- PbSi3CGe3 (space group Pmm2): HSE lowest optical phonon frequency at Γ (imaginary shown as negative) 82.62 cm-1
- AlGaInN3 (space group P3m1), under 5 GPa pressure: r²SCAN cell volume per atom 12.1 Å³ per atom
- GeRu3Si3Zr2 (space group Amm2): PBEsol+DMFT long-time d-shell moment in the paramagnet (maximum over sites) 0.078 Bohr magnetons, largest unscreened (instantaneous) d-shell local moment 1.485 Bohr magnetons, quasiparticle mass renormalization 1.095
- IrRh (space group R-3m): HSE average DOS within approximately ±0.4 eV of the Fermi level 0.850 states/eV per atom
- wurtzite cadmium monoxide, +4.5% biaxial strain in (10-10), no Poisson relaxation: vdW-DF3-opt2 lowest optical phonon frequency at Γ (imaginary shown as negative) 58.72 cm-1
- Al3Cu2Mo3 (space group P3m1), in the unit cell of Ta3Cu2Al3: GGA-PBEsol phonon-limited in-plane resistivity ρab at 300 K 91.33 μΩ·cm, c-axis resistivity due to electron-phonon scattering at 300 K 244.0 μΩ·cm, λe-ph 0.579, mean free path le of conduction electrons at 300 K 2.133 nm
- Au8MnSc2Ti (space group I4/mmm): GGA-PBEsol formation energy from the elements -0.56 eV/atom
- Ag2Rh5 (space group I4/mmm): GGA-PBEsol bulk modulus B 217 GPa
- CCl2Lu2 (space group R-3m), under 4.5 GPa pressure: DFT-LDA (remark: without LO-TO splitting) maximum zone-center phonon frequency (no LO-TO splitting) 575 cm-1
- Nb2BSb (space group P63/mmc): PET-OMAD-S (machine-learned potential) formation energy from the elements -0.53 eV/atom
- CrH5KRb (space group Pmmm): PET-OMat-S (machine-learned potential) (remark: not the ground state) vt (polycrystal) 2.354 km s⁻¹, θD from the mean sound velocity 300.3 K
- P2Rb4Sn (space group R-3m): PBEsol+D3(BJ) average DOS within approximately ±0.2 eV of the Fermi level 1.185 states/eV per atom
- Ga2S3 (digallium trisulfide) (space group Cmc2_1): r2SCAN+D3(BJ) cell volume per atom 20.0 Å³ per atom [lab value: Ga2S3 (Cc): volume = 21.34 Å³/atom (294 K, diffraction)]
- AsCoNi (space group P4/nmm): PBEsol+DMFT long-time d-shell moment in the paramagnet (maximum over sites) 0.080 Bohr magnetons, largest unscreened (instantaneous) d-shell local moment 1.392 Bohr magnetons, quasiparticle mass renormalization 1.438
- I6K2ScTl (space group R3): HSE theoretical band gap 3.24 eV
- Br3FHRb5 (space group Cm): r²SCAN electron effective mass 0.76 mₑ
- Co2Mo (space group Immm), ε_biax = +1% in the (001) plane: PET-OMat-S (machine-learned potential) strain-induced change in total energy 3.218 meV/atom, average in-plane normal stress (+ tensile, − compressive) 4.120 GPa
- C4Mo3W (space group Pmm2): AM05 cell volume per atom 10.2 Å³ per atom
- ScCd2 (space group P6/mmm), on the lattice of ScZn2: HSE lowest optical phonon frequency at Γ (imaginary shown as negative) 26.43 cm-1
- CdSeTe3Zn3 (space group Pmm2): GGA-PBEsol electron effective mass 0.07 mₑ
- BiF2S2Sb (space group Pmn2_1): DFT-LDA harmonic average of the effective mass of holes over crystal directions 0.622 mₑ
- MoPt2W (space group Pmm2): rSCAN (remark: doubtful: it includes the strain energy of another functional's geometry) formation energy from the elements -0.28 eV/atom
- GaI4In3Te4 (space group P1): optPBE-vdW formation energy from the elements -0.55 eV/atom
- BTeF (space group R3m): r2SCAN+D3(BJ) formation energy from the elements -1.10 eV/atom
- LuSeF (space group P4/nmm): GGA-PBEsol lowest optical phonon frequency at Γ (imaginary shown as negative) 76.15 cm-1, directionally averaged lattice thermal conductivity κL at 300 K 3.290 W m-1 K-1, κph(300 K) perpendicular to the c axis 3.826 W m-1 K-1, c-axis phonon thermal conductivity κph at T = 300 K 2.218 W m-1 K-1, Tr(κL)/3 at 300 K with zero isotopic mass variance 3.323 W m-1 K-1
- AsBiCa2K2 (space group P4mm): r2SCAN+D3(BJ)-ATM (remark: doubtful: it includes the strain energy of another functional's geometry) formation energy from the elements -0.95 eV/atom
- Fe3CoSn8 (space group P422): GGA-PBEsol (remark: not the ground state; doubtful: the cell isn't fully relaxed) cell volume per atom 18.1 Å³ per atom
- Hg3SSe2 (space group P3m1), -2.4% uniaxial strain along [11-20]: PET-MAD-S 1.6 (machine-learned potential) cell volume per atom 28.4 Å³ per atom
- Ir2PdZr (space group P4/mmm): BEEF-vdW cell volume per atom 16.1 Å³ per atom
- AsCdSe3 (space group R-3), in the unit cell of CdPSe3: r2SCAN+D4 theoretical minimum vertical band gap 1.500 eV
- SeSi2TeTi2 (space group P4mm): GGA-PBEsol elastic tensor component C33 66.04 GPa, elastic tensor component C44 69.67 GPa, Poisson's ratio (Voigt–Reuss–Hill average) 0.199, longitudinal wave speed cL in a polycrystal 5.401 km s⁻¹, vt (polycrystal) 3.312 km s⁻¹, θD from the mean sound velocity 420.9 K
- Cu5Rh (space group Cmmm), +5.4% shear deformation between [100] and [001]: GGA-PBEsol average DOS within approximately ±0.2 eV of the Fermi level 0.480 states/eV per atom, strain-induced change in total energy 9.929 meV/atom, shear stress 4.877 GPa